{"compound": "InTe-II", "system": "(111) in-plane biaxial strain of -3%, no out-of-plane cell relaxation", "method": "vdW-DF-C09", "theoretical band gap [eV]": 0.0, "experimental value": "unstrained InTe (I4/mcm): band gap = 0.22 eV (polycrystal, optical absorption)"}
{"compound": "In3PSb2", "space_group": "Imm2, no. 44", "method": "GGA-PBEsol", "average volume per atom [A^3/atom]": 31}
{"compound": "Hf4Si3GeS4", "space_group": "I-42m", "method": "GGA-PBEsol", "average volume per atom [A^3/atom]": 16}
{"compound": "GeSi3", "space_group": "P3m1", "method": "GGA-PBE", "average volume per atom [A^3/atom]": 21}
{"compound": "N3TaV2", "space_group": "P-6m2, no. 187", "method": "GGA-PBE", "remark": "doubtful", "DOS near E_F (about ±0.2 eV) [states/eV per atom]": 0.121}
{"compound": "BeS3Zn2", "space_group": "P3m1, no. 156", "method": "GGA-PBEsol", "remark": "without LO-TO splitting", "ω_max(Γ) [cm⁻¹]": 586}
{"compound": "α-GeTe", "system": "(0001) in-plane biaxial strain of -3%, no out-of-plane cell relaxation", "method": "PET-OMAD-S (machine-learned potential)", "ΔE vs. the undeformed cell [meV/atom]": 16.25, "direction-averaged in-plane stress σ_ip (positive for tension) [GPa]": -3.533}
{"compound": "VMoC", "space_group": "I-4m2", "method": "GGA-PBE", "ΔE_f [eV per atom]": -0.2}
{"compound": "2H-AlN", "system": "biaxial ε_∥ = +2%, (0001) plane", "method": "HSE06@PBE", "theoretical band gap [eV]": 5.1, "experimental value": "unstrained AlN (2H, P63mc): band gap = 6.2 eV (direct)"}
{"compound": "rocksalt BaSe", "space_group": "Fm-3m, no. 225", "system": "biaxial ε_∥ = +0.5%, (001) plane", "method": "GGA-PBEsol", "Voigt–Reuss–Hill shear modulus [GPa]": 22.47, "isotropic Young's modulus in the Voigt–Reuss–Hill (VRH) scheme [GPa]": 56.53, "ΔE vs. the undeformed cell [meV/atom]": 0.448, "direction-averaged in-plane stress σ_ip (positive for tension) [GPa]": 0.500, "Poisson's ratio (Hill)": 0.258}
{"compound": "TaMo", "space_group": "Pm-3m", "system": "on the lattice of WMo", "method": "revPBE", "theoretical band gap [eV]": 0.0}
{"compound": "rocksalt FLi", "system": "at 20 GPa", "method": "GGA-PBEsol", "a [angstrom]": 3.767, "theoretical density [g/cm3]": 3.222, "mean nearest-neighbour distance [angstrom]": 1.884, "shortest F–neighbor distance in the first coordination shell [angstrom]": 1.884, "distance from F to its farthest first-shell neighbor [angstrom]": 1.884, "ΔV/V [%]": -16.64, "experimental value": "FLi (Fm-3m) at ambient pressure: density = 2.64 g/cm³ (single crystal, 295.4 K); FLi (sodium chloride structure, Fm-3m) at ambient pressure: a = 4.02 Å (298 K)"}